- rock-salt yttrium monoselenide: PBEsol+SOC calculated band gap 0.00 eV; vs experimental value: band gap 0 eV (a metal, no gap)
- AlTiP2 (P-4m2, #115): PBE density of states within about 0.2 eV of the Fermi level 0.769 states/eV per atom, mean Fermi velocity 2.201 10⁵ m/s, spin polarisation near the Fermi level 66.88 %, largest spin moment on one atom 0.644 μB, Drude plasma energy (mean over directions) 2.433 eV, Drude plasma energy (in the basal plane) 2.536 eV
- Cu2ZnSnS4 (I-4), +3% uniaxial strain along [100]: PET-OMAD-S+D3(BJ) (machine-learned potential) energy relative to the unstrained cell 2.256 meV/atom, uniaxial stress, positive in tension 1.356 GPa
- Au2CuInSn (P3m1): SCAN calculated band gap 0.00 eV
- BaCd3Te4 (Pm-3m): PBEsol (remark: doubtful: it includes the strain energy of another functional's geometry) formation energy -0.41 eV per atom
- ordered Mg0.5Zn0.5O (P-3m1, #164), uniaxial strain ∥ [11-20]: -2.4%: PBEsol (remark: without LO-TO splitting) highest zone-center phonon 654 cm⁻¹
- ordered Hg0.5Zn0.5Se (P3m1, #156): PBE+D3 (remark: doubtful: it includes the strain energy of another functional's geometry) formation energy -0.41 eV per atom
- ordered In0.25Ga0.75N (Amm2, #38), biaxially strained by -1.5% in the (010) plane: GLLB-SC electron effective mass 0.13 electron masses
- TiSiC2 (P63mc, #186): PBE (remark: doubtful) hole mass (harmonic mean over directions) 1.625 m_e
- titanium dioxide(B) (C2/m, #12), biaxially strained by -1% in the (001) plane: Buckingham (force field) volume 11.8 Å³ per atom; vs experimental value: unstrained TiO2 (P42/mnm): volume 10.39 Å³/atom (diffraction)
- MoSc2N2O2 (P-6m2, #187): PET-OMat-S (machine-learned potential) volume 12.4 Å³ per atom
- Ti2BiKO6 (Pmm2, #25): r²SCAN (remark: doubtful) hole mass (harmonic mean over directions) 1.413 m_e
- tin monoxide (SnO), 2D sheet, with the lattice vectors of PbO: GLLB-SC (remark: doubtful) hole mass (harmonic mean over directions) 1.837 m_e
- Cr3Si (Pm-3n), +2% biaxial strain in the (110) plane, other dimensions held: PET-OMat-S (machine-learned potential) energy relative to the unstrained cell 14.64 meV/atom, mean in-plane stress, positive in tension 9.686 GPa
- TaSi3Ge4 (Amm2, #38): PBE volume 23.2 Å³ per atom
- B20 cobalt monosilicide: GFN1-xTB (tight binding) volume 11.5 Å³ per atom
- hafnium ditelluride (HfTe2) (P-3m1, #164), biaxially strained by +2% in the (0001) plane: PBE+D3(BJ) volume 29.6 Å³ per atom
- InCdScO4 (R3m, #160), under 7.5 GPa pressure: LDA volume 12.8 Å³ per atom
- NbLi2SbO6 (R-3, #148): WC calculated band gap 2.63 eV
- SnGeSi4 (Cm, #8), uniaxial strain ∥ [100]: +2.4%: GFN1-xTB (tight binding) volume 25.9 Å³ per atom
- ordered W0.5Mo0.5 (Ama2, #40): r²SCAN longest distance from W to its first shell of neighbours 3.099 Å
- LiTaO3 (R-3c), -2.25% uniaxial strain along [1-100], other dimensions held: SevenNet-l3i5 (machine-learned potential) (remark: without LO-TO splitting) highest zone-center phonon 899 cm⁻¹
- Al2InN2As (P3m1, #156): PET-OMat-S (machine-learned potential) shear modulus (Hill average) 24.29 GPa, Young's modulus (Hill average) 67.13 GPa, elastic constant C11 206.3 GPa, elastic constant C12 89.76 GPa, elastic constant C13 15.31 GPa, elastic constant C33 206.4 GPa
- Ti4Zr5HfSi6 (Amm2, #38), biaxially strained by +2% in the (001) plane: PBE volume 18.0 Å³ per atom
- rock-salt potassium fluoride, with the lattice vectors of TlF: PBEsol calculated band gap 5.58 eV; vs experimental value: unstrained KF (Fm-3m): optical gap 9.8 eV (lowest absorption peak)
- Re2MoO9 (P4/mmm), -1% uniaxial strain along [110]: PBE lattice constant a 3.793 Å, lattice constant c 11.41 Å, density 6.192 g/cm³, mean distance to the nearest neighbour 1.889 Å, shortest distance from Re to its first shell of neighbours 1.871 Å, longest distance from Re to its first shell of neighbours 1.904 Å
- Al2Ir (P4/mmm, #123): revPBE (remark: doubtful: it includes the strain energy of another functional's geometry) formation energy -0.64 eV per atom
- ScNbAs2 (P-6m2): SevenNet-0+D3(BJ) (machine-learned potential) (remark: without LO-TO splitting) highest zone-center phonon 239 cm⁻¹
- FeMg3Si2O8 (Pmc21, #26), uniaxial strain ∥ [010]: +2.25%: revPBE calculated band gap 0.43 eV
- Hf2PbBaO6 (Amm2, #38): rSCAN calculated smallest direct gap 4.274 eV
- Pd3Cd3Sb2 (Pm), +1% biaxial strain in the (010) plane: LDA volume 18.8 Å³ per atom
- K3PS2Se2 (Fmm2): PET-OMAD-S (machine-learned potential) shear modulus (Hill average) 8.10 GPa, Young's modulus (Hill average) 21.09 GPa